Calculations on SnSi2GeO8 (C2) with PBE+D3 yield a calculated electronic band gap of 3.5 eV.

With DFT (PBE), we obtain for the (10-10) surface plane of LiMg2 (R32) (t_film = 9.5 Å) a calculated electronic band gap of 0.0 eV.

Calculations on the (001) surface plane of G-phase MnAl12 (t_film = 11.1 Å) with DFT (PBEsol) yield a calculated electronic band gap of 0.0 eV.

With HSE06@PBE, we obtain for the (11-20) surface plane of ordered Si0.5Ge0.5 (R3m) (6.0-Å-thick slab passivated with hydrogen) a calculated electronic band gap of 2.1 eV. As measured, Si0.5Ge0.5 (alloy, amorphous) has an optical gap of 1.43 eV (film, hydrogenated a-Si,Ge:H, about 50 at.% Ge, magnetron sputtered, Tauc plot).

With HSE06 hybrid DFT, we obtain for KNa2Cl3 (Immm) a calculated electronic band gap of 6.4 eV.

Calculations on the (001) surface plane of beta-GaAlO3 (t_film = 11.0 Å) with DFT-LDA yield a calculated electronic band gap of 1.6 eV. In experiments on GaAlO3 (alloy, R-3c), the band gap is 6.45 eV (film, XPS energy-loss onset).

With PBE+rVV10L, we obtain for a freestanding sheet of mackinawite (iron monosulfide) (layer count 5) (remark: doubtful) a calculated electronic band gap of 0.0 eV. Measurements on bulk FeS (phase not stated) find a band gap of 0.1 eV.

With HSE06 hybrid DFT, we obtain for a freestanding sheet of α-mercury diiodide (P4_2/nmc) (layer count 3) a calculated electronic band gap of 2.2 eV. In experiments on bulk HgI2 (red, P42/nmc), the band gap is 2.14 eV (polycrystal, 298 K, reflection).